Simulation summary

Q: What does GGA-PBE give for CoNi7Si4 [P-3m1, #164] (at 5 GPa)?
A: The cell volume per atom is 10.7 Å³/atom.

Q: What does SCAN give for GaSb (gallium(III) antimonide)?
A: The cell volume per atom is 28.7 Å³/atom.

Task: estimate the LDA result for LiInO2 (lithium indate) [P4/nmm, #129] (+0.75% biaxial strain in the (001) plane).
Answer: cell volume per atom 11.3 Å³/atom

Q: What does MACE-MPA-0 (machine-learned potential) give for BaFeSn2O6 [P4/mmm, #123]?
A: The cell volume per atom is 13.8 Å³/atom.

In the lab, SiO2 (P213) shows a volume of 15.29 Å³/atom (diffraction).
Q: What does SevenNet-l3i5+D3(BJ) (machine-learned potential) give for SiO2 (silicon(IV) oxide) [P213, #198]?
A: The cell volume per atom is 14.6 Å³/atom.

Q: What does LDA give for ordered Cd0.5Hg0.5Se [P-4m2, #115] (-3% biaxial strain in the (001) plane)?
A: The cell volume per atom is 27.9 Å³/atom.

Task: estimate the SevenNet-l3i5 (machine-learned potential) result for Cu2SiO4 [I41/amd, #141].
Answer: cell volume per atom 11.1 Å³/atom

Task: estimate the GGA-PBE result for TiCSi2O8 [P3, #143].
Answer: cell volume per atom 15.9 Å³/atom

In experiments on BPO4 (I-4), the volume is 10.38 Å³/atom (diffraction).
Q: What does GGA-PBEsol give for cristobalite-type BPO4 [I-4]?
A: The cell volume per atom is 10.6 Å³/atom.

Q: What does LDA give for Au3Ag2Sn [C2/m, #12] (+1.2% biaxial strain in the (001) plane)?
A: The cell volume per atom is 17.8 Å³/atom.

Task: estimate the PET-MAD-S 1.6+D3(BJ) (machine-learned potential) result for BaZr3O6 [R32] (at 15 GPa).
Answer: cell volume per atom 12.5 Å³/atom

Measurements on unstrained ZrCl4 (P2/c) find a volume of 27.82 Å³/atom (diffraction).
Q: What does PET-MAD-S 1.6+D3(BJ) (machine-learned potential) give for ZrCl4 (zirconium chloride) [P2/c, #13] (+2.4% biaxial strain in the (010) plane)?
A: The cell volume per atom is 28.3 Å³/atom.

Q: What does r²SCAN give for L12 Pd3Fe?
A: The cell volume per atom is 14.4 Å³/atom.

Q: What does SevenNet-l3i5 (machine-learned potential) give for ordered Hf0.5Zr0.5O2 [P-4m2, #115]?
A: The cell volume per atom is 11.5 Å³/atom.

Q: What does GGA-PBEsol give for TaNbSe5 [I4mm, #107] (at 6 GPa)?
A: The cell volume per atom is 25.6 Å³/atom.

As measured, Bi2Te3 (R-3m) has a volume of 33.95 Å³/atom (diffraction).
Task: estimate the GGA-PBEsol result for Bi2Te3 (dibismuth tritelluride) [C2/c, #15].
Answer: cell volume per atom 33.1 Å³/atom